Computed values

[HSEsol] TaNbCu2Al2 (No. 38), neutral Cu_Al center (next to 2 Al, 4 Cu, 3 Nb and 3 Ta), supercell of 36 atoms: electronic DOS in a window of about ±0.4 eV centered on the Fermi energy = 0.504 states/eV per atom
[HSE06 hybrid DFT] LaY2InO (No. 123), neutral B_i center, supercell of 30 atoms: electronic DOS in a window of about ±0.4 eV centered on the Fermi energy = 0.477 states/eV per atom
[r²SCAN+D3(BJ)] SnHgSe2 (No. 160), neutral V_Se center (next to 3 Hg), 28-atom supercell, elemental reference states: defect formation enthalpy ΔHf = 1.33 eV
[r2SCAN meta-GGA] Ba2CaB2S6(100) (No. 12), thickness t = 9.9 Å: EA = 1.88 eV
[r2SCAN meta-GGA] TiMoCo6 (No. 123), Fe_Co center (next to 8 Co, 2 Mo and 2 Ti), 1/24 substitution (remark: doubtful: the cells may be in different spin or electronic states, so their differences needn't come from the stated change): a-axis length = 3.580 Å, lattice parameter c = 7.119 Å, ⟨dNN⟩ (dopant site, 12-fold coordination) = 2.540 Å, per-atom volume change ΔV/V0 = 2.319 %
[r²SCAN+rVV10] HfSeTe (No. 164), two-dimensional crystal, number of layers: 3: EA = 4.83 eV
[HSE06+D3(BJ)] Bi3Sb3Se2Te7 (No. 156), S_Te center (site 7 of 7), 1/21 substitution (remark: doubtful: it includes the strain energy of another functional's geometry): substitution energy E_sub = -0.18 eV
[DFT (PBEsol)] AgCuGa4 (P4/mmm), (101) surface, 13.7 Å film: electronic DOS in a window of about ±0.2 eV centered on the Fermi energy = 0.351 states/eV per atom
[WC] Y6SiS5 (C2/m), In substituting for Y (site 1 of 2), 1 in 18: electronic DOS in a window of about ±0.4 eV centered on the Fermi energy = 0.348 states/eV per atom
[HSE06+D3(BJ)] Hf2TiSnS8 (P3m1), neutral H interstitial, 36-atom cell, from the pure elements (remark: doubtful: it includes the strain energy of another functional's geometry): defect formation enthalpy ΔHf = 1.00 eV
[r²SCAN+SOC] Ti6VSb2 (P-62m), neutral Ti vacancy (13-fold site), 27-atom cell: electronic DOS in a window of about ±0.4 eV centered on the Fermi energy = 0.985 states/eV per atom
[TM] Ta2W2C3Si(010) (No. 12), thickness t = 6.1 Å: electronic DOS in a window of about ±0.2 eV centered on the Fermi energy = 0.482 states/eV per atom
[PET-MAD-S 1.6 (machine-learned potential)] Hf6N5(110) (No. 12), thickness t = 9.1 Å: surface energy per unit area = 2.58 J m-2
[SOGGA] Nb2Mo3S7Se3 (Cm), sheet, 1 layer (remark: doubtful): EA = 5.69 eV
[WC] ordered Rb0.5Li0.5Cl(100) (No. 129), thickness t = 4.7 Å: calculated smallest valence-to-conduction band gap at the same k-point = 4.768 eV
[r2SCAN meta-GGA] orthorhombic V2O5 (No. 59), H_O center (1-fold site), 1/20 substitution (remark: doubtful: the cell isn't fully relaxed): net μ_spin per cell = 1 μB, maximum local spin moment = 0.267 μB
[DFT (PBEsol)] Co4ZnGa3(11-20) (No. 166), thickness t = 6.0 Å (remark: doubtful): total magnetic moment per atom = 0.20 μ_B/atom
[DFT (PBEsol)] Ta2MoAl8Ni (P3m1): electronic DOS in a window of about ±0.4 eV centered on the Fermi energy = 0.331 states/eV per atom
[DFT-LDA] Ta4MoCr(110) (No. 123), thickness t = 11.2 Å: electronic DOS in a window of about ±0.2 eV centered on the Fermi energy = 0.969 states/eV per atom
[TM] Fe2Co3Ni2 (No. 12) (remark: doubtful: it includes the strain energy of another functional's geometry): E_form = -0.01 eV/atom
[GAM] Sc2IrAl (Fm-3m): electronic DOS in a window of about ±0.4 eV centered on the Fermi energy = 0.477 states/eV per atom
[optB88-vdW] Zr2Ta2WC5 (No. 12): electronic DOS in a window of about ±0.4 eV centered on the Fermi energy = 0.285 states/eV per atom
[HSE06+BSE] HfZr2S6 (No. 148), two-dimensional crystal, 1L: electron–hole binding energy of the lowest direct excitonic state = 0.759 eV, energy of the first bright exciton = 1.983 eV
[PET-OMat-S (machine-learned potential)] TaMo7 (No. 166): elastic stiffness coefficient c44 = 119.4 GPa, Voigt-Reuss-Hill Poisson ratio ν_VRH = 0.311, longitudinal sound speed in the polycrystalline material = 5.888 km/s, vt (polycrystal) = 3.084 km/s, Debye temperature (elastic) = 407.2 K
[DD-r²SCANH] Rb2PdSSe (No. 36), neutral V_Rb center (9-fold site), supercell of 30 atoms (remark: doubtful): net μ_spin per cell = 0.999 μB
[HISS] CuNbO3 (P-1), (010) surface, 18.0 Å film: calculated smallest valence-to-conduction band gap at the same k-point = 2.762 eV [measured: bulk CuNbO3 (C2/m): smallest direct gap 2.09 eV (powder, diffuse reflectance)]
[r²SCAN+rVV10] LaFI2, Bi_La center in a sheet, 1/9 substitution: EA = 3.67 eV
[optB88-vdW] LaYNiCu (F-43m), (110) surface, 7.3 Å film (remark: doubtful: it includes the strain energy of another functional's geometry): surface energy per unit area = 1.19 J m-2
[vdW-DF] CaPtP(11-20) (No. 187), thickness t = 16.1 Å: vacuum work function = 3.55 eV
[DFT (PBEsol)] Ta3MnRu2 (P4/mmm), (110) surface, 6.4 Å film: vacuum work function = 4.71 eV
[optPBE-vdW] HfZrTaNbSn2 (No. 5): volume per atom = 21.4 Å3/atom
[r2SCAN meta-GGA] Ga7N2P2As3 (No. 1), S_N center (site 2 of 2), 1/4 substitution (remark: doubtful): substitution energy E_sub = -1.04 eV